ordered TlAlSe1.5S0.5 (#6); DFT (r2SCAN); volume 30.0 Å³/atom
ordered Mg0.25Cd0.25Zn0.5O (#119); MACE-MPA-0 (machine-learned potential); volume 11.0 Å³/atom
antiperovskite Ni3GaC; SOGGA; volume 10.3 Å³/atom
strontium aluminum niobate (#123), 33% unlike-species pairs, P4/mmm ordering; GAM; volume 12.4 Å³/atom
Sn4PbTe5 (#87); DFT-PBEsol; volume 31.4 Å³/atom
ScYAl2O6 (#164); DFT (r2SCAN); volume 11.1 Å³/atom
L12 TaRh3; MS2; volume 14.3 Å³/atom [expt.: volume 14.38 Å³/atom (diffraction)]
U2Zr (#191); HSE03; volume 20.5 Å³/atom
ZrTi3Bi2P2 (P3m1); DFT (r2SCAN); volume 19.6 Å³/atom
C29H23OP (#9), external pressure of 2 GPa; DFT (LDA); volume 8.5 Å³/atom [expt.: C29H23OP (Cc) at ambient pressure: volume 10.57 Å³/atom (273 K, diffraction)]
WCo2Ni (#119); DFT-PBEsol; volume 11.3 Å³/atom
SrAu2GeS2Se2 (#18), 54% unlike-species pairs, P21212 ordering; SevenNet-0 (machine-learned potential); volume 26.8 Å³/atom
Nb2MoPt (#123); DFT-PBEsol; volume 16.3 Å³/atom
BaCu2O2 (#141); SevenNet-0 (machine-learned potential); volume 17.0 Å³/atom [expt.: volume 16.48 Å³/atom (diffraction)]
Zn2Si2PSb2As (C2), +3% biaxial strain in the (001) plane; hybrid DFT (HSE06); volume 24.7 Å³/atom
MnFeIn (#62); DFT (r2SCAN); volume 15.8 Å³/atom
PdInF6 (#2); DFT (r2SCAN); volume 13.6 Å³/atom
stannite Cu2ZnSiTe4, under biaxial strain of +2.4% in the (001) plane; DFT (r2SCAN); volume 27.1 Å³/atom
SrCuO2 (Cmcm); r2SCAN+rVV10; volume 13.3 Å³/atom
Cd3Hg2ZnTe6 (#8), under biaxial strain of +3% in the (001) plane; DFT (r2SCAN); volume 35.4 Å³/atom
SrYMg4Pt2 (Amm2), +2% uniaxial strain along [100]; HSE03; volume 23.4 Å³/atom
ordered Hf0.5Zr0.5Ga (#14); DFT (r2SCAN); volume 18.8 Å³/atom
Ag3Sn2Sb (#123); DFT (r2SCAN); volume 22.0 Å³/atom
ThRhP (#216); hybrid DFT (HSE06); volume 21.5 Å³/atom